crystal	space group	lab value	functional	V/N [Å³/atom]
Ruddlesden-Popper CoLa2O4	I4/mmm, no. 139	CoLa2O4 (Cmce): volume 13.50 Å³/atom (diffraction)	r2SCAN+U	13.7